DFT results

PBEsol+U gives Zn2SSe [P-4m2, no. 115] (under uniaxial strain of +1.2% in the [001] direction) a calculated smallest direct gap of 1.603 eV.

PBEsol predicts that HfGeTiO6 [Imm2] (on the lattice of HfZrTiO6) has a calculated smallest direct gap of 0.566 eV.

rev-vdW-DF2 gives a 2D sheet of TiHf2S3Se3 (in-plane strain: +3%, biaxial) a calculated smallest direct gap of 0.828 eV.

GW (G0W0 from PBE) predicts that aluminum arsenide (AlAs) ((001) biaxial strain, ε = -1.5%) has a calculated smallest direct gap of 2.547 eV. Experimentally, unstrained AlAs (zincblende, F-43m) has a smallest direct gap of 3.0 eV.

PBEsol+SOC predicts that BAlP2 [P-4m2, no. 115] has a calculated smallest direct gap of 0.566 eV.

r²SCAN gives gamma-triphosphorus pentanitride [Imm2, no. 44] (-3.6% uniaxial deformation along [001], cell otherwise fixed) a calculated smallest direct gap of 3.771 eV.

LDA predicts that cadmium chloride (CdCl2) [R-3m, no. 166] has a calculated smallest direct gap of 3.784 eV. As measured, it has a band gap of 6.4 eV (single crystal, near-normal-incidence reflectance).

HSE06@PBE gives Mg2PBr [R3m, no. 160] ((11-20) biaxial strain, ε = -1%) a calculated smallest direct gap of 1.130 eV.